| formula | symmetry | method | result | measured |
|---|---|---|---|---|
| GdB6 | Pm-3m | r²SCAN0 | unit-cell edge length a 4.089 angstrom | a = 4.107 Å (cubic) |
| Ni3B | Pnma | HSEsol | unit-cell edge length a 5.034 angstrom; b 6.539 angstrom; lattice constant c 4.316 angstrom | a = 5.222, b = 6.617, c = 4.392 Å (293 K, diffraction, on the paper's own axes) |
| CsCl-type ScPd | - | r²SCAN+D4 | unit-cell edge length a 3.285 angstrom | a = 3.283 Å (CsCl type) |
| Mo2N | I4_1/amd | RPBE | unit-cell edge length a 4.271 angstrom; lattice constant c 8.071 angstrom | a = 4.204 Å (β, tetragonal) |